Within r2SCAN meta-GGA, SrAsP2 [P-1] (in the BaAsP2 lattice) is found to have a shear modulus (Hill average) of 17.72 GPa, a Young's modulus (Hill average) of 44.21 GPa, a Poisson's ratio (Hill average) of 0.248, a longitudinal speed of sound in a polycrystal of 3.842 km/s and a transverse speed of sound in a polycrystal of 2.225 km/s.
Within PET-OMat-S (machine-learned potential), NiPdAu2In [P3m1] is found to have a shear modulus (Hill average) of 21.72 GPa, a Young's modulus (Hill average) of 61.37 GPa, an elastic constant C11 of 152.3 GPa, an elastic constant C12 of 112.5 GPa, an elastic constant C13 of 84.43 GPa and an elastic constant C33 of 190.1 GPa.
Within r2SCAN meta-GGA, TlRbLi2Te2 [P4mm] (in the CsRbLi2Te2 lattice) is found to have a shear modulus (Hill average) of 4.84 GPa, a Young's modulus (Hill average) of 12.50 GPa, an elastic constant C11 of 28.23 GPa, an elastic constant C12 of 0.65 GPa and an elastic constant C13 of 5.23 GPa.
Pt7Mn4 [P-1] was studied in PET-OMat-S (machine-learned potential) (remark: not the ground state), where its shear modulus (Hill average) equals 59.79 GPa, its Young's modulus (Hill average) equals 158.7 GPa, its Poisson's ratio (Hill average) equals 0.327, its longitudinal speed of sound in a polycrystal equals 3.839 km/s, its transverse speed of sound in a polycrystal equals 1.945 km/s and its elastic Debye temperature equals 262.4 K.
Na2AuGaF6 [C2/m] (in the Ag2AuGaF6 lattice) was studied in PET-MAD-S 1.6 (machine-learned potential), where its shear modulus (Hill average) equals 17.97 GPa, its Young's modulus (Hill average) equals 44.58 GPa, its Poisson's ratio (Hill average) equals 0.240, its longitudinal speed of sound in a polycrystal equals 3.220 km/s, its transverse speed of sound in a polycrystal equals 1.882 km/s and its elastic Debye temperature equals 258.0 K.
MnFe7 [I4/mmm] was studied in MEAM (force field), where its shear modulus (Hill average) equals 83.45 GPa, its Young's modulus (Hill average) equals 214.2 GPa, its elastic constant C11 equals 294.3 GPa, its elastic constant C12 equals 68.41 GPa, its elastic constant C13 equals 130.5 GPa and its elastic constant C33 equals 235.0 GPa.
As measured, CeO2 (Fm-3m) has a shear modulus of 82.7 GPa (cubic fluorite, ceramic, ultrasonic shear sound speed and XRD density), a Young's modulus of 200 GPa (ceramic, 297 K), a C11 of 403 GPa (Brillouin scattering), a C12 of 105 GPa (Brillouin scattering), a C44 of 60 GPa (Brillouin scattering) and a Poisson's ratio of 0.311 (cubic). Within PET-OMat-S (machine-learned potential), ceria (ceric oxide) [Fm-3m] is found to have a shear modulus (Hill average) of 70.94 GPa, a Young's modulus (Hill average) of 187.3 GPa, an elastic constant C11 of 334.8 GPa, an elastic constant C12 of 93.36 GPa, an elastic constant C44 of 48.95 GPa and a Poisson's ratio (Hill average) of 0.320.
Within r2SCAN meta-GGA, Na2MgCl2Br2 [Cmmm] is found to have a shear modulus (Hill average) of 12.91 GPa, a Young's modulus (Hill average) of 31.97 GPa, a Poisson's ratio (Hill average) of 0.238, a longitudinal speed of sound in a polycrystal of 3.674 km/s and a transverse speed of sound in a polycrystal of 2.154 km/s.
Within PET-OMat-S (machine-learned potential), Ti2V2Si4As3P [I4mm] is found to have a shear modulus (Hill average) of 96.01 GPa, a Young's modulus (Hill average) of 234.4 GPa, an elastic constant C11 of 309.3 GPa, an elastic constant C12 of 42.54 GPa, an elastic constant C13 of 74.60 GPa and an elastic constant C33 of 258.0 GPa.
Zr3Ta3Ir2 [Pmm2] was studied in PET-MAD-S 1.6 (machine-learned potential), where its shear modulus (Hill average) equals 29.20 GPa, its Young's modulus (Hill average) equals 82.28 GPa, its Poisson's ratio (Hill average) equals 0.409, its longitudinal speed of sound in a polycrystal equals 3.724 km/s, its transverse speed of sound in a polycrystal equals 1.462 km/s and its elastic Debye temperature equals 187.4 K.
Sc4SbS3 [Pmm2] was studied in MACE-MPA-0 (machine-learned potential), where its shear modulus (Hill average) equals 45.46 GPa, its Young's modulus (Hill average) equals 113.2 GPa, its Poisson's ratio (Hill average) equals 0.245, its longitudinal speed of sound in a polycrystal equals 5.734 km/s, its transverse speed of sound in a polycrystal equals 3.334 km/s and its elastic Debye temperature equals 404.4 K.
Within DFT (PBEsol), CaPbTeO6 [P312] is found to have a shear modulus (Hill average) of 43.72 GPa, a Young's modulus (Hill average) of 113.4 GPa, an elastic constant C11 of 206.5 GPa, an elastic constant C12 of 108.1 GPa and an elastic constant C13 of 51.83 GPa.
SrCrO2 [P4/mmm] (in the SrCuO2 lattice) was studied in r2SCAN meta-GGA (remark: doubtful), where its shear modulus (Hill average) equals 86.34 GPa, its Young's modulus (Hill average) equals 216.7 GPa, its elastic constant C11 equals 367.7 GPa, its elastic constant C12 equals 101.7 GPa, its elastic constant C13 equals 72.13 GPa and its elastic constant C33 equals 183.2 GPa.
Within PET-OMat-S (machine-learned potential), Y2Cu2O5 [P4_2/m] is found to have a shear modulus (Hill average) of 44.56 GPa, a Young's modulus (Hill average) of 121.0 GPa, an elastic constant C11 of 222.2 GPa, an elastic constant C12 of 97.65 GPa, an elastic constant C13 of 77.78 GPa and an elastic constant C33 of 343.4 GPa.
Within MACE-MPA-0 (machine-learned potential), Lu4Sc2CoO12 [P1] is found to have a shear modulus (Hill average) of 50.38 GPa, a Young's modulus (Hill average) of 135.8 GPa, a Poisson's ratio (Hill average) of 0.347, a longitudinal speed of sound in a polycrystal of 5.332 km/s, a transverse speed of sound in a polycrystal of 2.579 km/s and an elastic Debye temperature of 376.8 K.
MgZr3N4 [I4/mmm] was studied in MACE-MPA-0 (machine-learned potential), where its shear modulus (Hill average) equals 134.1 GPa, its Young's modulus (Hill average) equals 331.4 GPa, its elastic constant C11 equals 400.3 GPa, its elastic constant C12 equals 120.4 GPa, its elastic constant C13 equals 114.4 GPa and its elastic constant C33 equals 380.0 GPa.